DFT results

According to r2SCAN+D3, AlB2-type ZrB$_2$ has an orientation-averaged shear modulus G of 245 GPa, an E (polycrystalline average) of 553 GPa, a ν (polycrystalline) of 0.130, an elastic stiffness coefficient c$_{11}$ of 592 GPa, an elastic stiffness coefficient c$_{12}$ of 54.3 GPa and an elastic stiffness coefficient c$_{13}$ of 125 GPa. Experimentally, it has a shear modulus of 220 GPa (ceramic), a Young's modulus of 489 GPa (ceramic, 298 K, 99.8% dense), a Poisson's ratio of 0.14 (298 K), a C11 of 568 GPa (hexagonal), a C12 of 57 GPa (hexagonal) and a C13 of 120.5 GPa (single crystal, 300 K).

According to vdW-DF-cx, 1T-VSe$_2$ (space group No. 164) has an orientation-averaged shear modulus G of 31.7 GPa, an E (polycrystalline average) of 76.8 GPa, a ν (polycrystalline) of 0.212, an elastic stiffness coefficient c$_{11}$ of 141 GPa, an elastic stiffness coefficient c$_{12}$ of 25.7 GPa and an elastic stiffness coefficient c$_{13}$ of 20.8 GPa.

According to BLYP, cubic MnTlCl$_3$ has an orientation-averaged shear modulus G of 13.5 GPa, an E (polycrystalline average) of 35.3 GPa, a ν (polycrystalline) of 0.305, an elastic stiffness coefficient c$_{11}$ of 46.1 GPa, an elastic stiffness coefficient c$_{12}$ of 22.1 GPa and an elastic stiffness coefficient c$_{13}$ of 22.1 GPa.

According to r2SCAN+U, YCrO4 (space group I41/amd) has an orientation-averaged shear modulus G of 50.0 GPa, an E (polycrystalline average) of 134 GPa, a ν (polycrystalline) of 0.338, an elastic stiffness coefficient c$_{11}$ of 229 GPa, an elastic stiffness coefficient c$_{12}$ of 63.1 GPa and an elastic stiffness coefficient c$_{13}$ of 90.3 GPa.

At the B3LYP level, Mo$_2$BC (space group No. 63) shows an orientation-averaged shear modulus G of 184 GPa, an E (polycrystalline average) of 464 GPa, a ν (polycrystalline) of 0.259, an elastic stiffness coefficient c$_{11}$ of 545 GPa, an elastic stiffness coefficient c$_{12}$ of 212 GPa and an elastic stiffness coefficient c$_{13}$ of 202 GPa. Experiment gives it a Young's modulus of 460 GPa (orthorhombic).

According to AM05, orthorhombic MnEuO$_3$ has an orientation-averaged shear modulus G of 75.1 GPa, an E (polycrystalline average) of 195 GPa, a ν (polycrystalline) of 0.298, an elastic stiffness coefficient c$_{11}$ of 230 GPa, an elastic stiffness coefficient c$_{12}$ of 101 GPa and an elastic stiffness coefficient c$_{13}$ of 115 GPa.

According to PBE+D3, diamond (C) has an orientation-averaged shear modulus G of 529 GPa, an E (polycrystalline average) of 1135 GPa, a ν (polycrystalline) of 0.0722, an elastic stiffness coefficient c$_{11}$ of 1068 GPa, an elastic stiffness coefficient c$_{12}$ of 130 GPa and an elastic stiffness coefficient c$_{13}$ of 130 GPa. As measured, C (Fd-3m) has a shear modulus of 540 GPa (diamond), a Young's modulus of 1000 GPa (diamond, type IIa), a Poisson's ratio of 0.07 (diamond, CVD), a C11 of 1079 GPa (diamond, single crystal, 298 K, adiabatic) and a C12 of 125 GPa (cubic, single crystal).

According to HSE06+D3, β-PbF$_2$ has an orientation-averaged shear modulus G of 25.2 GPa, an E (polycrystalline average) of 68.0 GPa, a ν (polycrystalline) of 0.351, an elastic stiffness coefficient c$_{11}$ of 113 GPa, an elastic stiffness coefficient c$_{12}$ of 57.5 GPa and an elastic stiffness coefficient c$_{13}$ of 57.5 GPa. Experiment gives it a shear modulus of 22.43 GPa (fluorite, 298 K, Hill average of single-crystal elastic constants, resonance), a Young's modulus of 60.6 GPa (β), a Poisson's ratio of 0.333 (fluorite, 300 K, Hill average of single-crystal elastic constants, ultrasonic pulse), a C11 of 88.8 GPa (cubic, single crystal, 300 K) and a C12 of 47.2 GPa (cubic, single crystal, 300 K).

According to PBE, rutile ZnF$_2$ (space group No. 136) has an orientation-averaged shear modulus G of 33.7 GPa, an E (polycrystalline average) of 90.5 GPa, a ν (polycrystalline) of 0.343, an elastic stiffness coefficient c$_{11}$ of 111 GPa, an elastic stiffness coefficient c$_{12}$ of 79.0 GPa and an elastic stiffness coefficient c$_{13}$ of 81.6 GPa. As measured, it has a shear modulus of 39.33 GPa (rutile, 298 K, Hill average of single-crystal constants, ultrasonic pulse), a Poisson's ratio of 0.334 (rutile, 296 K, Hill average from single-crystal elastic constants, ultrasonic pulse), a C11 of 125.5 GPa, a C12 of 91.8 GPa and a C13 of 83 GPa.

At the PBEsol level, perovskite MgKF$_3$ shows an orientation-averaged shear modulus G of 46.8 GPa, an E (polycrystalline average) of 116 GPa, a ν (polycrystalline) of 0.234, an elastic stiffness coefficient c$_{11}$ of 138 GPa, an elastic stiffness coefficient c$_{12}$ of 39.5 GPa and an elastic stiffness coefficient c$_{13}$ of 39.5 GPa. In the lab, it shows a shear modulus of 48.9 GPa (298 K, ultrasonic pulse superposition), a Poisson's ratio of 0.234 (perovskite, single crystal, 298 K, Hill average of single-crystal constants, ultrasonic pulse), a C11 of 138.5 GPa (298 K, ultrasonic pulse superposition) and a C12 of 44.1 GPa (298 K, ultrasonic pulse superposition).

According to RPBE, AlB2-type MgB2 (space group P6/mmm) has an orientation-averaged shear modulus G of 114 GPa, an E (polycrystalline average) of 270 GPa, a ν (polycrystalline) of 0.182, an elastic stiffness coefficient c$_{11}$ of 408 GPa, an elastic stiffness coefficient c$_{12}$ of 55.2 GPa and an elastic stiffness coefficient c$_{13}$ of 32.3 GPa. Experimentally, MgB2 (P6/mmm) has a shear modulus of 115.6 GPa (polycrystal, 295 K, resonant ultrasound spectroscopy), a Young's modulus of 273.5 GPa (ceramic, resonant ultrasound spectroscopy) and a Poisson's ratio of 0.183 (ceramic, resonant ultrasound spectroscopy).

At the vdW-DF-cx level, Cd$_2$SiO$_4$ (space group No. 70) shows an orientation-averaged shear modulus G of 41.6 GPa, an E (polycrystalline average) of 112 GPa, a ν (polycrystalline) of 0.349, an elastic stiffness coefficient c$_{11}$ of 187 GPa, an elastic stiffness coefficient c$_{12}$ of 68.1 GPa and an elastic stiffness coefficient c$_{13}$ of 132 GPa.

According to HSE06+D3, C15 Al$_2$Ca (space group No. 227) has an orientation-averaged shear modulus G of 51.1 GPa, an E (polycrystalline average) of 122 GPa, a ν (polycrystalline) of 0.189, an elastic stiffness coefficient c$_{11}$ of 135 GPa, an elastic stiffness coefficient c$_{12}$ of 30.2 GPa and an elastic stiffness coefficient c$_{13}$ of 30.2 GPa. Experiment gives Al2Ca (Fd-3m) a Young's modulus of 85.5 GPa (nanoindentation) and a C11 of 97 GPa.

According to RPBE, honeycomb IrLi$_2$O$_3$ has an orientation-averaged shear modulus G of 52.4 GPa, an E (polycrystalline average) of 136 GPa, a ν (polycrystalline) of 0.295, an elastic stiffness coefficient c$_{11}$ of 213 GPa, an elastic stiffness coefficient c$_{12}$ of 78.1 GPa and an elastic stiffness coefficient c$_{13}$ of 66.1 GPa.

At the PBE+D3 level, colquiriite-type AlSrLiF$_6$ shows an orientation-averaged shear modulus G of 30.8 GPa, an E (polycrystalline average) of 79.2 GPa, a ν (polycrystalline) of 0.287, an elastic stiffness coefficient c$_{11}$ of 101 GPa, an elastic stiffness coefficient c$_{12}$ of 38.1 GPa and an elastic stiffness coefficient c$_{13}$ of 45.3 GPa. When it is measured, the Young's modulus is 109 GPa (trigonal, 300 K).

At the MS2 level, huntite-type YAl$_3$B$_4$O$_{12}$ shows an orientation-averaged shear modulus G of 89.2 GPa, an E (polycrystalline average) of 233 GPa, a ν (polycrystalline) of 0.308, an elastic stiffness coefficient c$_{11}$ of 413 GPa, an elastic stiffness coefficient c$_{12}$ of 210 GPa and an elastic stiffness coefficient c$_{13}$ of 98.2 GPa. Experimentally, it has a C11 of 404.7 GPa (295 K, ultrasonic pulse-echo), a C12 of 211.4 GPa (295 K, ultrasonic pulse-echo) and a C13 of 97.5 GPa (295 K, ultrasonic pulse-echo).

According to vdW-DF2, YAG (Al$_5$Y$_3$O$_{12}$) (space group No. 230) has an orientation-averaged shear modulus G of 102 GPa, an E (polycrystalline average) of 253 GPa, a ν (polycrystalline) of 0.239, an elastic stiffness coefficient c$_{11}$ of 292 GPa, an elastic stiffness coefficient c$_{12}$ of 96.3 GPa and an elastic stiffness coefficient c$_{13}$ of 96.3 GPa. In the lab, it shows a shear modulus of 115.7 GPa (ceramic), a Young's modulus of 300 GPa (ceramic), a Poisson's ratio of 0.25 (garnet, single crystal, average from measured elastic constants, Brillouin scattering), a C11 of 333.5 GPa (garnet) and a C12 of 110.7 GPa (ultrasonic velocities).

According to r2SCAN+D4, Al$_2$Mn$_3$Si$_3$O$_{12}$ (space group No. 230) has an orientation-averaged shear modulus G of 95.4 GPa, an E (polycrystalline average) of 244 GPa, a ν (polycrystalline) of 0.277, an elastic stiffness coefficient c$_{11}$ of 314 GPa, an elastic stiffness coefficient c$_{12}$ of 116 GPa and an elastic stiffness coefficient c$_{13}$ of 116 GPa. Experiment gives it a shear modulus of 93.35 GPa (garnet, 298 K, Hill average from single-crystal constants, resonance), a Poisson's ratio of 0.274 (garnet, single crystal, 298 K, Hill average of single-crystal constants, resonance), a C11 of 310 GPa (295 K, Brillouin scattering) and a C12 of 113.5 GPa (spessartite, garnet, single crystal, 298 K, 95 mol% spessartite).

At the r2SCAN+D4 level, ZrSiS (space group No. 129) shows an orientation-averaged shear modulus G of 97.1 GPa, an E (polycrystalline average) of 235 GPa, a ν (polycrystalline) of 0.213, an elastic stiffness coefficient c$_{11}$ of 278 GPa, an elastic stiffness coefficient c$_{12}$ of 74.0 GPa and an elastic stiffness coefficient c$_{13}$ of 81.3 GPa.

According to rVV10, beta-GaS (space group P63/mmc) has an orientation-averaged shear modulus G of 21.2 GPa, an E (polycrystalline average) of 53.3 GPa, a ν (polycrystalline) of 0.256, an elastic stiffness coefficient c$_{11}$ of 106 GPa, an elastic stiffness coefficient c$_{12}$ of 28.4 GPa and an elastic stiffness coefficient c$_{13}$ of 12.1 GPa. Measurements on it find a C11 of 122 GPa (Brillouin scattering by Polian et al.), a C12 of 33 GPa (295 K, ultrasound) and a C13 of 15 GPa (295 K, ultrasound).

According to optB88-vdW, hcp Tm has an orientation-averaged shear modulus G of 31.1 GPa, an E (polycrystalline average) of 76.9 GPa, a ν (polycrystalline) of 0.235, an elastic stiffness coefficient c$_{11}$ of 89.6 GPa, an elastic stiffness coefficient c$_{12}$ of 28.2 GPa and an elastic stiffness coefficient c$_{13}$ of 26.2 GPa. Experimentally, Tm (P63/mmc) has a shear modulus of 30.4 GPa (hcp, 300 K), a Young's modulus of 75.8 GPa, a Poisson's ratio of 0.213 (298 K), a C11 of 92.5 GPa (ultrasonic velocities at room temperature) and a C12 of 33.5 GPa (ultrasonic velocities at room temperature).

According to optB88-vdW, Al$_2$SiO$_6$H$_2$ (space group No. 62) has an orientation-averaged shear modulus G of 104 GPa, an E (polycrystalline average) of 255 GPa, a ν (polycrystalline) of 0.225, an elastic stiffness coefficient c$_{11}$ of 334 GPa, an elastic stiffness coefficient c$_{12}$ of 79.9 GPa and an elastic stiffness coefficient c$_{13}$ of 116 GPa.

According to r2SCANh, forsterite (Mg$_2$SiO$_4$) has an orientation-averaged shear modulus G of 85.7 GPa, an E (polycrystalline average) of 212 GPa, a ν (polycrystalline) of 0.237, an elastic stiffness coefficient c$_{11}$ of 210 GPa, an elastic stiffness coefficient c$_{12}$ of 74.9 GPa and an elastic stiffness coefficient c$_{13}$ of 70.6 GPa. Experimentally, it has a shear modulus of 81 GPa (olivine, 298 K), a Young's modulus of 198 GPa (296 K, from the bulk modulus and Poisson's ratio measured by Chung) and a Poisson's ratio of 0.239 (orthorhombic, 293 K, polycrystal average from single-crystal data).

According to r2SCANh, hexagonal ZnS has an orientation-averaged shear modulus G of 35.5 GPa, an E (polycrystalline average) of 92.6 GPa, a ν (polycrystalline) of 0.305, an elastic stiffness coefficient c$_{11}$ of 129 GPa, an elastic stiffness coefficient c$_{12}$ of 59.7 GPa and an elastic stiffness coefficient c$_{13}$ of 45.8 GPa. As measured, it has a shear modulus of 33.3 GPa (single crystal), a Young's modulus of 87.3 GPa (single crystal), a Poisson's ratio of 0.31 (single crystal), a C11 of 122 GPa (single crystal, ultrasonic), a C12 of 66.3 GPa and a C13 of 50.9 GPa.

At the revPBE+D3 level, hcp Dy (space group P63/mmc) shows an orientation-averaged shear modulus G of 26.8 GPa, an E (polycrystalline average) of 66.0 GPa, a ν (polycrystalline) of 0.231, an elastic stiffness coefficient c$_{11}$ of 73.2 GPa, an elastic stiffness coefficient c$_{12}$ of 19.5 GPa and an elastic stiffness coefficient c$_{13}$ of 23.7 GPa. Experimentally, it has a shear modulus of 25.4 GPa (low reliability), a Young's modulus of 61.4 GPa (hcp, 298 K), a Poisson's ratio of 0.238 (hcp), a C11 of 74.66 GPa (hexagonal, single crystal, 298 K), a C12 of 25.3 GPa (single crystal, 300 K) and a C13 of 22.33 GPa (hexagonal, single crystal, 298 K).

According to RPBE, chalcopyrite SnZnAs$_2$ has an orientation-averaged shear modulus G of 29.3 GPa, an E (polycrystalline average) of 73.0 GPa, a ν (polycrystalline) of 0.245, an elastic stiffness coefficient c$_{11}$ of 73.8 GPa, an elastic stiffness coefficient c$_{12}$ of 34.5 GPa and an elastic stiffness coefficient c$_{13}$ of 34.4 GPa. Experiment gives SnZnAs2 (I-42d) a Young's modulus of 98 GPa.

According to PBEsol, BaV$_2$O$_6$·H$_2$O (space group No. 19) has an orientation-averaged shear modulus G of 17.2 GPa, an E (polycrystalline average) of 44.1 GPa, a ν (polycrystalline) of 0.282, an elastic stiffness coefficient c$_{11}$ of 61.6 GPa, an elastic stiffness coefficient c$_{12}$ of 28.7 GPa and an elastic stiffness coefficient c$_{13}$ of 23.1 GPa.

At the revPBE level, calcite-type CoCO$_3$ shows an orientation-averaged shear modulus G of 45.0 GPa, an E (polycrystalline average) of 118 GPa, a ν (polycrystalline) of 0.308, an elastic stiffness coefficient c$_{11}$ of 199 GPa, an elastic stiffness coefficient c$_{12}$ of 94.9 GPa and an elastic stiffness coefficient c$_{13}$ of 58.9 GPa.

At the HSEsol level, CsCl-type CsBr shows an orientation-averaged shear modulus G of 9.70 GPa, an E (polycrystalline average) of 24.2 GPa, a ν (polycrystalline) of 0.249, an elastic stiffness coefficient c$_{11}$ of 31.9 GPa, an elastic stiffness coefficient c$_{12}$ of 8.2 GPa and an elastic stiffness coefficient c$_{13}$ of 8.2 GPa. In the lab, CsBr (Pm-3m) shows a shear modulus of 8.6 GPa, a Young's modulus of 22.2 GPa (polycrystal, 300 K, Hill average computed from single-crystal elastic constants), a Poisson's ratio of 0.262 (CsCl type, single crystal, 298 K, Hill average of single-crystal constants, ultrasonic pulse), a C11 of 30.63 GPa (CsCl type, single crystal, 298 K) and a C12 of 8.41 GPa (single crystal, 300 K).

At the vdW-DF-cx level, brownmillerite Fe$_2$Ca$_2$O$_5$ shows an orientation-averaged shear modulus G of 50.3 GPa, an E (polycrystalline average) of 134 GPa, a ν (polycrystalline) of 0.327, an elastic stiffness coefficient c$_{11}$ of 187 GPa, an elastic stiffness coefficient c$_{12}$ of 93.6 GPa and an elastic stiffness coefficient c$_{13}$ of 90.8 GPa.

According to rev-vdW-DF2, GdVO4 (space group I41/amd) has an orientation-averaged shear modulus G of 45.9 GPa, an E (polycrystalline average) of 123 GPa, a ν (polycrystalline) of 0.339, an elastic stiffness coefficient c$_{11}$ of 231 GPa, an elastic stiffness coefficient c$_{12}$ of 43.8 GPa and an elastic stiffness coefficient c$_{13}$ of 80.3 GPa.

At the r2SCAN+D4 level, 3C-Ag shows an orientation-averaged shear modulus G of 31.5 GPa, an E (polycrystalline average) of 86.3 GPa, a ν (polycrystalline) of 0.369, an elastic stiffness coefficient c$_{11}$ of 132 GPa, an elastic stiffness coefficient c$_{12}$ of 98.8 GPa and an elastic stiffness coefficient c$_{13}$ of 98.8 GPa. Experiment gives it a shear modulus of 28 GPa (single crystal), a Young's modulus of 81 GPa, a Poisson's ratio of 0.37 (fcc), a C11 of 120 GPa (fcc, single crystal, 298 K) and a C12 of 97.3 GPa (0 K, adiabatic).